Formula & Symmetry & Method & Result & expt. \\
\hline
δ′-niobium nitride & - & r²SCAN & plasma energy 3.1 eV; root mean square Fermi speed 0.48 ×10⁶ m/s; coupling weighted logarithmic mean phonon energy 32 meV; coupling weighted root mean square phonon energy 42 meV; lambda times mean square phonon energy 310 meV²; phonon energy below which half of lambda lies 30 meV & NbN (Fm-3m): plasma energy 10.6 eV (film, ellipsometry) \\
tetragonal Ta5Sb4 & I4/m & PBEsol + spin-orbit coupling & plasma energy (a) 2.3 eV; plasma energy (c) 2.8 eV & - \\
tetragonal CrLaAsO & P4/nmm & GGA-PBEsol & plasma energy (carriers by spin, each) 1.8 eV; states at Fermi level (carriers by spin, each) 0.24 per eV per atom; electron phonon coupling lambda (carriers by spin, each) 0.53; transport electron phonon coupling (carriers by spin, each) 0.52 & - \\
L12 TaRh3 & Pm-3m & PBEsol + spin-orbit coupling & plasma energy 5.5 eV; root mean square Fermi speed 0.58 ×10⁶ m/s; coupling weighted logarithmic mean phonon energy 21 meV; coupling weighted root mean square phonon energy 22 meV; lambda times mean square phonon energy 110 meV²; phonon energy below which half of lambda lies 23 meV & - \\
hexagonal Ni2ZrCaAs2 & P6_3/mmc & r²SCAN & plasma energy 3.4 eV; root mean square Fermi speed 0.45 ×10⁶ m/s; states of both spins at Fermi level 0.37 per eV per atom; electron phonon coupling lambda 0.40; transport electron phonon coupling 0.38; phonon energy below which half of the transport coupling lies 12 meV & - \\
1T-iridium ditelluride & - & PBEsol + spin-orbit coupling & plasma energy 4.6 eV; root mean square Fermi speed 0.56 ×10⁶ m/s; states of both spins at Fermi level 0.60 per eV per atom; electron phonon coupling lambda 0.69; transport electron phonon coupling 0.68; phonon energy below which half of the transport coupling lies 11 meV & plasma energy 4.84 eV (roughly, in the basal plane, at 300 K, by optical reflectance, on a single crystal) \\
Nb2Sn & I4/mmm & r²SCAN & plasma energy 4.0 eV; root mean square Fermi speed 0.52 ×10⁶ m/s; coupling weighted logarithmic mean phonon energy 19 meV; coupling weighted root mean square phonon energy 21 meV; lambda times mean square phonon energy 130 meV²; phonon energy below which half of lambda lies 21 meV & - \\
tetragonal Pt2Ge & I4/mmm & r²SCAN & plasma energy 7.2 eV; root mean square Fermi speed 1.12 ×10⁶ m/s; states of both spins at Fermi level 0.26 per eV per atom; electron phonon coupling lambda 0.27; transport electron phonon coupling 0.29; phonon energy below which half of the transport coupling lies 8.4 meV & - \\
tetragonal Ir2MgSrSi & P4/nmm & r²SCAN & plasma energy 3.5 eV; root mean square Fermi speed 0.63 ×10⁶ m/s; states of both spins at Fermi level 0.22 per eV per atom; electron phonon coupling lambda 0.14; transport electron phonon coupling 0.13; phonon energy below which half of the transport coupling lies 15 meV & - \\
rhombohedral Sc8C3N & R-3m & r²SCAN & plasma energy 2.3 eV; root mean square Fermi speed 0.30 ×10⁶ m/s; states of both spins at Fermi level 0.38 per eV per atom; electron phonon coupling lambda 0.14; transport electron phonon coupling 0.16; phonon energy below which half of the transport coupling lies 31 meV & - \\
hexagonal TaYB4 & P6/mmm & PBEsol + spin-orbit coupling & plasma energy 4.4 eV; root mean square Fermi speed 0.72 ×10⁶ m/s; coupling weighted logarithmic mean phonon energy 40 meV; coupling weighted root mean square phonon energy 57 meV; lambda times mean square phonon energy 620 meV²; phonon energy below which half of lambda lies 51 meV & - \\
tetragonal Au3IrLa2Ge4 & P4mm & PBEsol + spin-orbit coupling & plasma energy (a) 4.6 eV; plasma energy (c) 3.1 eV & - \\
cubic TaTi3N4 & Pm-3m & r²SCAN & plasma energy 8.6 eV; root mean square Fermi speed 0.81 ×10⁶ m/s; states of both spins at Fermi level 0.42 per eV per atom; electron phonon coupling lambda 1.18; transport electron phonon coupling 1.72; phonon energy below which half of the transport coupling lies 21 meV & - \\
hexagonal Ga5AgSc3 & P-62m & r²SCAN & plasma energy (a) 3.2 eV; plasma energy (c) 3.0 eV & - \\
LaNi2In & Pmma & r²SCAN & plasma energy (a) 3.7 eV; plasma energy (b) 3.8 eV; plasma energy (c) 3.3 eV & - \\
trigonal Ga2Nb3TiC2 & P3m1 & r²SCAN & plasma energy 3.5 eV; root mean square Fermi speed 0.43 ×10⁶ m/s; coupling weighted logarithmic mean phonon energy 23 meV; coupling weighted root mean square phonon energy 35 meV; lambda times mean square phonon energy 410 meV²; phonon energy below which half of lambda lies 23 meV & - \\
tetragonal In5IrYb & P4/mmm & r²SCAN & plasma energy 4.3 eV; root mean square Fermi speed 0.65 ×10⁶ m/s; coupling weighted logarithmic mean phonon energy 9.3 meV; coupling weighted root mean square phonon energy 11 meV; lambda times mean square phonon energy 32 meV²; phonon energy below which half of lambda lies 10 meV & - \\
rhombohedral Nb3N2 & R-3c & r²SCAN & plasma energy 3.9 eV; root mean square Fermi speed 0.37 ×10⁶ m/s; states of both spins at Fermi level 0.54 per eV per atom; electron phonon coupling lambda 0.71; transport electron phonon coupling 0.71; phonon energy below which half of the transport coupling lies 24 meV & - \\
orthorhombic SnCa & Cmcm & PBEsol + spin-orbit coupling & plasma energy 3.1 eV; root mean square Fermi speed 0.43 ×10⁶ m/s; states of both spins at Fermi level 0.58 per eV per atom; electron phonon coupling lambda 0.40; transport electron phonon coupling 0.40; phonon energy below which half of the transport coupling lies 10 meV & - \\
orthorhombic Zn3Ba & Pmmn & r²SCAN & plasma energy 4.4 eV; root mean square Fermi speed 0.54 ×10⁶ m/s; coupling weighted logarithmic mean phonon energy 8.6 meV; coupling weighted root mean square phonon energy 11 meV; lambda times mean square phonon energy 84 meV²; phonon energy below which half of lambda lies 8.4 meV & - \\
orthorhombic Pd4La3Ge4 & Immm & r²SCAN & plasma energy 3.4 eV; root mean square Fermi speed 0.37 ×10⁶ m/s; coupling weighted logarithmic mean phonon energy 9.6 meV; coupling weighted root mean square phonon energy 12 meV; lambda times mean square phonon energy 120 meV²; phonon energy below which half of lambda lies 9.5 meV & - \\
orthorhombic Sn2LaCa & Amm2 & PBEsol + spin-orbit coupling & plasma energy (a) 3.4 eV; plasma energy (b) 1.5 eV; plasma energy (c) 2.1 eV & - \\
orthorhombic Al9Ag2Y3 & Immm & r²SCAN & plasma energy (a) 3.6 eV; plasma energy (b) 3.1 eV; plasma energy (c) 2.5 eV & - \\
SrAuAl6 & P4/mmm & r²SCAN & plasma energy 4.4 eV; root mean square Fermi speed 0.80 ×10⁶ m/s; coupling weighted logarithmic mean phonon energy 20 meV; coupling weighted root mean square phonon energy 27 meV; lambda times mean square phonon energy 220 meV²; phonon energy below which half of lambda lies 27 meV & - \\
tetragonal ZnPt3Ca2Si4 & P-4m2 & PBEsol + spin-orbit coupling & plasma energy 4.9 eV; root mean square Fermi speed 0.63 ×10⁶ m/s; coupling weighted logarithmic mean phonon energy 13 meV; coupling weighted root mean square phonon energy 21 meV; lambda times mean square phonon energy 240 meV²; phonon energy below which half of lambda lies 10 meV & - \\
cubic ordered W0.875Mo0.125 & Im-3m & r²SCAN & plasma energy 7.4 eV; root mean square Fermi speed 0.93 ×10⁶ m/s; coupling weighted logarithmic mean phonon energy 20 meV; coupling weighted root mean square phonon energy 21 meV; lambda times mean square phonon energy 120 meV²; phonon energy below which half of lambda lies 20 meV & - \\
tetragonal Ru2LaGe2 & I4/mmm & r²SCAN & plasma energy (a) 3.2 eV; plasma energy (c) 5.2 eV & - \\
monoclinic InPd2Ca2 & C2/c & r²SCAN & plasma energy 2.9 eV; root mean square Fermi speed 0.51 ×10⁶ m/s; coupling weighted logarithmic mean phonon energy 11 meV; coupling weighted root mean square phonon energy 14 meV; lambda times mean square phonon energy 34 meV²; phonon energy below which half of lambda lies 11 meV & - \\
trigonal Zn2Rh3Hf & P-3m1 & r²SCAN & plasma energy 4.1 eV; root mean square Fermi speed 0.55 ×10⁶ m/s; states of both spins at Fermi level 0.30 per eV per atom; electron phonon coupling lambda 0.14; transport electron phonon coupling 0.16; phonon energy below which half of the transport coupling lies 16 meV & - \\
HfNiAu & I4mm & PBEsol + spin-orbit coupling & plasma energy 4.3 eV; root mean square Fermi speed 0.54 ×10⁶ m/s; states of both spins at Fermi level 0.38 per eV per atom; electron phonon coupling lambda 0.22; transport electron phonon coupling 0.24; phonon energy below which half of the transport coupling lies 15 meV & - \\
Sc2MgRh3 & P4/mmm & r²SCAN & plasma energy (a) 4.6 eV; plasma energy (c) 5.5 eV & - \\
hexagonal SnGaCa & P6_3/mmc & PBEsol + spin-orbit coupling & plasma energy (a) 2.1 eV; plasma energy (c) 1.9 eV & - \\